crystal & symmetry & case & theory & remark & result & experimental value \\
\hline
rhombohedral Cu3Pt & R-3m & - & RPA@PBEsol & doubtful: it includes the strain energy of another functional's geometry & enthalpy of formation -0.04 eV per atom & Cu3Pt (Pm-3m): formation enthalpy -43.2 kJ/mol, or -0.112 eV per atom \\
zircon-type LuVO4 & I4_1/amd & at 6 GPa & rev-vdW-DF2 & - & theoretical bandgap 2.87 eV & LuVO4 (I41/amd) at ambient pressure: band gap 3.8 eV (single crystal) \\
orthorhombic BaScLiSSe2 & Cmcm & -1% biaxial strain in the (100) plane & PET-MAD-S 1.6 (machine-learned potential) & - & strain energy 1.668 meV per atom; average in-plane normal stress (+ tensile, − compressive) -1.118 GPa & - \\
tetragonal HfRu2Si2 & I4/mmm & - & DFT-PBEsol & - & mean atomic volume 15.2 Å^3/atom & - \\
orthorhombic Mn2InB2 & Cmmm & - & mTASK & - & DOS near E_F (about ±0.4 eV) 0.454 states/eV per atom & - \\
monoclinic Cd2AgInS4 & Cm & - & DFT-PBEsol & without LO-TO splitting & highest optical phonon frequency at Γ 317 cm⁻¹ & - \\
zinc-blende GaSb & - & at 3 GPa & DFT-r2SCAN & - & Tr(κ_L)/3 at 300 K 41.85 W/m·K; average lattice thermal conductivity of the isotopically pure crystal at 300 K 43.29 W/m·K & GaSb (zincblende, F-43m) at ambient pressure: thermal conductivity 0.33 W/(cm K) \\
rhombohedral MgZnSe2 & R-3m & +2% biaxial strain in the (0001) plane, other dimensions held & DFT-PBEsol & - & strain energy 7.735 meV per atom; average in-plane normal stress (+ tensile, − compressive) 3.205 GPa & - \\